Au2ZnSiS2Te2 in C2 by PBEsol+D3(BJ) → computed smallest direct gap 1.567 eV
ordered Ba0.5Sr0.5TiO3 in Imm2 by HSE06 → computed smallest direct gap 3.445 eV; vs expt.: Ba0.5Sr0.5TiO3 (alloy, Pm-3m): smallest direct gap = 3.96 eV (film, optical transmittance)
ZrRuCo4 in F-43m, (001) in-plane biaxial strain of +2% by SevenNet-0 (machine-learned potential) → volume 13.0 Å³ per atom
MoIrSi in P-62m by TASK → density of states within about 0.2 eV of the Fermi level 0.772 states/eV per atom